First-principles data

[PBEsol] AlNbO4 [P-4m2], under 20 GPa pressure: mean atomic volume = 9.0 Å³ per atom
[rev-vdW-DF2] SnWSeTe3 [P3m1], under 2 GPa pressure: mean atomic volume = 25.9 Å³ per atom
[PET-OMAD-S (machine-learned potential)] GeSi2 [Imm2], under 0.5 GPa pressure: mean atomic volume = 20.7 Å³ per atom
[r2SCAN+D3(BJ)] HgBr [I4/mmm]: mean atomic volume = 30.4 Å³ per atom [expt.: volume 30.00 Å³/atom (diffraction)]
[MACE-MPA-0 (machine-learned potential)] NiCr2Se4 [Fd-3m], -0.75% uniaxial strain along [001]: mean atomic volume = 19.3 Å³ per atom
[PBEsol] TaVSe5 [I4mm]: mean atomic volume = 36.1 Å³ per atom
[PBEsol] ScN [Fm-3m], under 9 GPa pressure: mean atomic volume = 10.7 Å³ per atom [expt.: ScN (Fm-3m) at ambient pressure: volume 11.39 Å³/atom (diffraction)]
[CHGNet 0.3.0 (machine-learned potential)] LaNi2Si2 [I4/mmm]: mean atomic volume = 16.4 Å³ per atom